Simulation summary

Within DFT-r2SCAN, NiCo3Ge3Si [R3, rhombohedral] ((10-10)-plane biaxial strain: -2.4%) is found to have a mean atomic volume of 11.4 Å³/atom. Sn4Se3SC4N4F4 [Pm, monoclinic] ((001)-plane biaxial strain: -0.75%) was studied in rev-vdW-DF2, where its mean atomic volume equals 20.3 Å³/atom. Within DFT-PBEsol, Cu3NbSeTe3 [R3m, rhombohedral] is found to have a mean atomic volume of 24.4 Å³/atom. antimony pentachloride (SbCl5) [P2_1/c, monoclinic] (pressure: 1 GPa) was studied in r2SCAN+D3(BJ), where its mean atomic volume equals 25.5 Å³/atom. In experiments on SbCl5 (P21/c) at ambient pressure, the volume is 27.27 Å³/atom (diffraction). silver selenide (Ag2Se) [P-3m1, trigonal] was studied in DFT-PBEsol, where its mean atomic volume equals 19.5 Å³/atom. In the lab, Ag2Se (P212121) shows a volume of 19.80 Å³/atom (diffraction). the Zr-Ru-Cu-Al compound ZrRuCuAl [F-43m, cubic] was studied in DFT-PBEsol, where its mean atomic volume equals 15.1 Å³/atom. Within DFT-r2SCAN, InGe2Te3 [Immm] is found to have a mean atomic volume of 27.9 Å³/atom. Within DFT-HSE06, TaMo2 [Fd-3m] is found to have a mean atomic volume of 16.8 Å³/atom. Within DFT-r2SCAN, TiAu2 [I4/mmm] (+1.5% biaxial strain in the (110) plane) is found to have a mean atomic volume of 17.2 Å³/atom. Experiment gives unstrained TiAu2 (I4/mmm) a volume of 16.74 Å³/atom (diffraction). Within DFT-r2SCAN, Cs2Ag3I2Br3 [C2/m] is found to have a mean atomic volume of 36.0 Å³/atom. Within rigid-ion Morse (force field), Al2ZrO5 (aluminum zirconium oxide) [Cmcm, orthorhombic] is found to have a mean atomic volume of 11.2 Å³/atom. the Ni-Ag-Sn compound Ni2AgSn [Ama2, orthorhombic] (pressure: 4 GPa) was studied in DFT-HSE06, where its mean atomic volume equals 14.2 Å³/atom. In2Al3As3Bi2 [Imm2, orthorhombic] was studied in DFT-PBEsol, where its mean atomic volume equals 28.3 Å³/atom. SiGe [P-6m2, hexagonal] was studied in PET-OMat-S (machine-learned potential), where its mean atomic volume equals 22.0 Å³/atom. Within EAM (force field), Ag9Cu [C2/m] (at 16 GPa) is found to have a mean atomic volume of 14.9 Å³/atom. Within SevenNet-l3i5+D3(BJ) (machine-learned potential), Cd2HgZnS4 (cadmium mercury zinc sulfide) [Pm, monoclinic] ((001)-plane biaxial strain: -3%) is found to have a mean atomic volume of 23.3 Å³/atom.